We ran PBEsol on Co4HfNbSi4 (space group Cmmm) (+1.6% biaxial strain in the (010) plane) and found that its calculated energy band gap is 0.00 eV.

We ran HSE06@PBE on a two-dimensional crystal of Bi2SeTe2 (+1% in-plane uniaxial strain perpendicular to the shortest lattice vector) and found that its calculated energy band gap is 1.45 eV.

We ran PBEsol on Zr3VTi4Si8 (space group Pmm2, orthorhombic) and found that its calculated energy band gap is 0.00 eV.

We ran RPBE on LaFe4P12 (space group Im-3, cubic) (-0.8% uniaxial deformation along [111]) and found that its calculated energy band gap is 0.00 eV. As measured, unstrained LaFe4P12 (Im-3) has a band gap of 0 eV (a metal, no gap).

When Ba3Pb3Nb4S16 (space group C2/m, monoclinic) is calculated with HSE06@PBE, the calculated energy band gap is 2.43 eV.

We ran HSEsol on rock-salt ScN (space group Fm-3m) and found that its calculated energy band gap is 0.84 eV. In experiments on it, the band gap is 0.9 eV.

We ran PBE+D3(BJ) on AlNbAs2Cl2 (space group P2/m, monoclinic) and found that its calculated energy band gap is 0.00 eV.

When Al6PAs5 (space group Pm, monoclinic) (-3% (001) biaxial strain) is calculated with LDA, the calculated energy band gap is 0.96 eV.

We ran HSE06@PBE on a two-dimensional crystal of WSeTe (biaxially strained in plane by +4.8%) and found that its calculated energy band gap is 1.01 eV.

When hafnium silicate (space group C2/m, monoclinic) is calculated with PBEsol, the calculated energy band gap is 4.83 eV. In the lab, HfSiO4 (amorphous) shows a band gap of 6.0 eV.

We ran optB88-vdW on SbNbN2Cl2 (space group R3m) (+2.25% shear strain between [1-100] and [0001]) (remark: doubtful: so small a gap may close between the k-points) and found that its calculated energy band gap is 0.06 eV.

When Y3AlN4 (space group Cm, monoclinic) is calculated with HSE06@PBE, the calculated energy band gap is 2.86 eV.

We ran HSE06 on SnMoS2Se2 (space group P-6m2, hexagonal) (remark: doubtful: the step to a band edge, which was taken from another method's bands, may not hold here) and found that its calculated energy band gap is 0.29 eV.

When lithium bromide (space group P63/mmc, hexagonal) is calculated with RPBE+D3, the calculated energy band gap is 5.05 eV. Experiment gives LiBr (Fm-3m) a band gap of 7.9 eV.

When NiAs-type PtSb is calculated with PBEsol+SOC, the calculated energy band gap is 0.00 eV. Measurements on it find a band gap of 0 eV (B8_1, a metal, no gap).

We ran GW (G0W0@PBE) on SiZrO4 (space group I-4m2, tetragonal) (-3.6% (001) biaxial strain) and found that its calculated energy band gap is 5.16 eV. In the lab, unstrained SiZrO4 (phase not stated) shows a band gap of 6.5 eV (approximate).